Task: estimate the PBEsol result for a (100)-oriented NiCoLaAs2 surface [I-4m2] (6.1 Å slab).
Answer: net spin moment 0.00 μB per atom

Q: What does HSE06 give for a tellurium substitutional on tin (Te_{Sn}) in tetragonal rutile SnO2 (1 out of 8)?
A: The computed maximum gap around the Fermi energy is 1.781 eV and the computed E_gap (HOMO-LUMO) is 1.781 eV.
As measured, undoped SnO2 (rutile, P42/mnm) has a band gap of 3.8 eV (powder, UV-vis-NIR diffuse reflectance).

Task: estimate the r²SCAN+rVV10 result for Al2Ag2Co [I4mm].
Answer: net spin moment 0.21 μB per atom

Q: What does PBEsol+DMFT give for a (0001) film of Cu4Co (thickness ≈ 10 Å, indexed as {111} in the underlying cubic cell, Ag substituted for the outermost Cu)?
A: The largest paramagnetic-state d-shell local moment at long times is 0.992 Bohr magnetons, the maximum short-time (τ = 0) d-shell moment is 1.641 Bohr magnetons and the quasiparticle mass enhancement factor m*/mb is 2.649.

Task: estimate the r2SCAN result for a neutral O interstitial in Ba2HgPSb [P-1] (30-atom cell).
Answer: largest displacement of a host atom 0.193 angstrom

Q: What does N12 give for CaAu6Ge2 [P4/mmm]?
A: The density of electronic states g(E) within roughly 0.4 eV on either side of the Fermi level is 0.316 states/eV per atom.

Q: What does LDA give for Cu2Sb-type AlMnGe [P4/nmm]?
A: The density of electronic states g(E) within roughly 0.4 eV on either side of the Fermi level is 0.463 states/eV per atom, the spin polarization ratio near the Fermi energy is 3.62 % and the highest spin magnetic moment among all atomic sites is 2.418 Bohr magnetons.
As measured, it has an ordered moment of 1.7 μB (Cu2Sb type, for Mn, M(I) site).

Q: What does PBEsol give for the neutral zinc vacancy (V_{Zn}) (site 3 of 3) in Zn3Cd2MgTe6 [Cm] (periodic cell with 36 atoms)?
A: The computed maximum gap around the Fermi energy is 1.069 eV and the computed E_gap (HOMO-LUMO) is 0.000 eV.